DFT results

Crystal & Space group & Method & Mean atomic volume [Å^3/atom] & lab value \\
\hline
molybdic oxide-II & P21/m, #11 & r²SCAN & 13.0 & MoO3 (Pnma): volume = 12.69 Å³/atom (diffraction) \\